ordered CdS₀.₅Se₀.₂₅Te₀.₂₅ (I4̄2m, no. 121) / DFT-LDA / volume 27.3 Å^3/atom
HfAg₂ (P4/nmm, no. 129) / hybrid DFT (HSE06) / volume 19.3 Å^3/atom
germanium tetrafluoride (I4̄3m, no. 217) / DFT-LDA / volume 12.7 Å^3/atom [experiment: volume = 16.50 Å³/atom (diffraction)]
Ta₆NiPt₃ (Amm2, no. 38), ε_biax = -0.75% in the (100) plane / DFT (PBEsol) / volume 16.1 Å^3/atom
ordered Ba₀.₅Sr₁.₅ZnAsSb (Pm, no. 6) / DFT (PBEsol) / volume 30.8 Å^3/atom
Cs₂H₂TeSe (P1, no. 1) / hybrid DFT (HSE06) / volume 38.4 Å^3/atom
ordered In₀.₇₅Ga₀.₂₅As₀.₂₅Sb₀.₇₅ (R3m, no. 160) / DFT-LDA / volume 30.7 Å^3/atom
anatase TiO2 (I41/amd) / PET-OMAD-S (machine-learned potential) / volume 11.3 Å^3/atom [experiment: volume = 11.36 Å³/atom (diffraction)]
ordered Mg₀.₇₅Zn₀.₂₅O (I4̄2m, no. 121) / DFT-LDA / volume 11.4 Å^3/atom
MoAlC (P4/nmm, no. 129) / DFT (r2SCAN) / volume 12.6 Å^3/atom
ZrMo₄ (R3̄m, no. 166) / hybrid DFT (HSE06) / volume 16.4 Å^3/atom
magnesium boron nitride (P6₃/mmc, no. 194) / PET-OMat-S (machine-learned potential) / volume 12.7 Å^3/atom [experiment: volume = 12.46 Å³/atom (diffraction)]
MgY₃C (Pm3̄m, no. 221) / DFT-LDA / volume 23.2 Å^3/atom
silicon (Ia3̄, no. 206), under an applied pressure of 4 GPa / DFT-LDA / volume 16.9 Å^3/atom [experiment: Si (Ia-3) at ambient pressure: volume = 18.26 Å³/atom (diffraction)]
ordered Sr₀.₅Ca₀.₅Ag (Amm2, no. 38) / DFT (PBEsol) / volume 28.0 Å^3/atom
ordered In₀.₈Ga₀.₂P₀.₈As₀.₂ (I4̄m2, no. 119), under an applied pressure of 0.5 GPa / PET-OMat-S (machine-learned potential) / volume 25.6 Å^3/atom
Hg3ZnSTe3 (Amm2) / PBEsol+U / volume 30.3 Å^3/atom
InGaNAs (R3m, no. 160), ε_biax = -2% in the (0001) plane / r2SCAN+D4 / volume 18.3 Å^3/atom
AgInTe₂O₈ (C2/m, no. 12) / r2SCANh / volume 15.9 Å^3/atom
TaNb₂Mo₅ (I4/mmm, no. 139), ε_biax = -1.5% in the (001) plane / PET-OMat-S (machine-learned potential) / volume 16.3 Å^3/atom
CoNiCuSn₂ (P3m1, no. 156), ε_biax = -1% in the (112̄0) plane / CHGNet 0.3.0 (machine-learned potential) / volume 16.0 Å^3/atom
HfTi2 (P-6m2) / SCAN / volume 18.4 Å^3/atom
K₂Te₅ (C2/m, no. 12) / vdW-DF3-opt2 / volume 36.2 Å^3/atom
GaB2As2Sb (Imm2) / PET-OMAD-S (machine-learned potential) / volume 17.5 Å^3/atom